Computed values

[TM] cubic perovskite barium titanate: mean atomic volume = 12.8 Å³ per atom; vs measured: volume 12.86 Å³/atom (diffraction)
[WC] As2 B1 In2 P1 in #6: DOS within ~0.4 eV of EF = 0.089 states/eV per atom
[r2SCAN] Co1 Pt3 in #129 (remark: doubtful; without LO-TO splitting): ω_max(Γ) = 243 cm^-1
[r2SCAN] Hg2Zn3S2Te3 in R3m, +3% uniaxial strain along [1-100]: mean atomic volume = 27.8 Å³ per atom
[PBEsol] Be1 Cd1 Hg1 Se3 in #156, +0.5% biaxial strain parallel to (0001) (remark: doubtful: the gap is so narrow that the bands may be inverted): harmonic average of the effective mass of holes over crystal directions = 0.105 m_0
[PET-MAD-S 1.6 (machine-learned potential)] Pt1 Ta8 in #139: lowest Γ-point phonon frequency excluding acoustic modes (imaginary reported as negative) = 67.21 cm^-1
[PET-OMAD-S (machine-learned potential)] Ag1 Ni2 Sc3 in #123, -1.2% biaxial strain parallel to (100): strain energy per atom = 2.162 meV/atom, average in-plane stress (tensile positive) = -1.720 GPa
[AM05] VAu6Ni in P4/mmm: calculated Eg = 0.00 eV
[PBEsol] Mn1 Ni1 Si2 Sr1 in #5: calculated Eg = 0.00 eV
[PBEsol] CoNb6 in I4/mmm, +1.5% uniaxial strain along [001], other dimensions held: DOS within ~0.2 eV of EF = 1.079 states/eV per atom, strain energy per atom = 2.695 meV/atom, uniaxial stress (tension positive) = 4.098 GPa
[r2SCAN+D3(BJ)-ATM+SOC] C5H4N2Se2 in #11: calculated Eg = 0.00 eV
[optB86b-vdW] PdNiCuSn in Pmmm, +3.6% shear strain between [001] and [010]: calculated Eg = 0.00 eV
[HSE06] Ga1 In1 N7 Sc5 in #160: calculated Eg = 1.36 eV
[LDA] PtSn4 in Ccce, +2.25% shear strain between [010] and [001]: DOS within ~0.2 eV of EF = 0.327 states/eV per atom
[PBEsol] Hg3Mg3SSe5 in P3m1: arithmetic mean of the Voigt and Reuss shear moduli = 14.05 GPa, Hill-averaged Young's modulus = 38.57 GPa, C11 = 70.79 GPa, C12 = 44.14 GPa, C13 = 36.76 GPa, C33 = 75.31 GPa
[GLLB-SC] Bi1 Cl6 Li2 Tl1 in #148, under 0.5 GPa: harmonic average of the effective mass of holes over crystal directions = 0.893 m_0
[HSE06] Ge2 Ni2 Y1 in #139: calculated Eg = 0.00 eV
[HSE06] Br2 I2 Na2 Zn1 in #1: calculated Eg = 4.46 eV
[LAK] Al1 Cr6 Si1 in #123 (remark: doubtful): calculated Eg = 0.00 eV
[LDA] Hf2 Mo1 Se3 Te3 in #156: mean atomic volume = 24.1 Å³ per atom
[PBEsol] Ag2 Cl3 Li1 in #63 (remark: doubtful: it relaxed to a cell whose proportions differ from the given one's by over 8%): CBM effective mass = 0.32 m_0
[PBEsol] As2 Be1 in #15, under 4 GPa (remark: doubtful: the gap is so narrow that the bands may be inverted): CBM effective mass = 0.14 m_0
[PBEsol] Ba1 Mg4 O6 Sr1 in #12: E_form = -2.51 eV/atom
[r2SCAN+D3(BJ)] Ti2PtSe6 in C2/m, at 4.5 GPa: length of lattice vector a = 15.20 Å, cell parameter along the b axis = 3.539 Å, lattice parameter c = 7.086 Å, mass per unit volume = 6.939 g/cm³, mean NN distance = 2.509 Å, minimum first-shell coordination distance d_min of Se = 2.496 Å